formula  symmetry  theory  result  experiment
CrMoWTa  F-43m, No. 216  r²SCAN  states at Fermi level with spin-orbit coupling 0.54 per eV per atom  -
C8H8CuN4NaO2Se4  P21/c, No. 14  r2SCAN+rVV10 shifted to the HSE06 gap  theoretical onset above band gap 0.24 eV; onset of direct absorption at 10 per μm 2.80 eV; direct absorption at 589 nm 1.7 per μm; efficiency of an ideal solar cell 0.5 μm thick by direct absorption 24.5 %  -
In2BaP2  P63/mmc, No. 194  r2SCAN+rVV10  volume 28 Å³ per atom  In2BaP2 (P21/m): volume = 26.92 Å³/atom (90 K, diffraction)
SnFeMn2N  P4/mmm, No. 123  r²SCAN  net moment 0.5 μB per atom  -
Pb2V2O5(SeO3)2  P-1  r2SCAN shifted to the HSE06 gap  onset of direct absorption at 1 per μm 3.71 eV; theoretical onset above band gap 0.05 eV; onset of direct absorption at 10 per μm 3.91 eV; direct absorption at 589 nm 0.00 per μm; efficiency of an ideal solar cell 0.5 μm thick by direct absorption 0.5 %  -
SnNi2Hf2  P4/mbm, No. 127  r²SCAN  energy of formation -0.6 eV per atom  -
Nb3Rh3Ir2  Pmmm  r²SCAN  interband ε2 (0.5 eV) 56; interband ε2 (0.75 eV) 52; interband ε2 (1 eV) 41; interband ε2 (1.25 eV) 44; interband ε2 (1.5 eV) 48; interband ε2 (2 eV) 37  -
Au8Ni4Y  I4/mmm, No. 139  r²SCAN  electrons per atom (filled shells, Y 4d) 2.0; band centre from the Fermi level (filled shells, Y 4d) -3.60 eV; electrons per atom (filled shells, Ni 3d) 8.9; band centre from the Fermi level (filled shells, Ni 3d) -1.25 eV; electrons per atom (filled shells, Au 5d) 9.7; band centre from the Fermi level (filled shells, Au 5d) -4.67 eV  -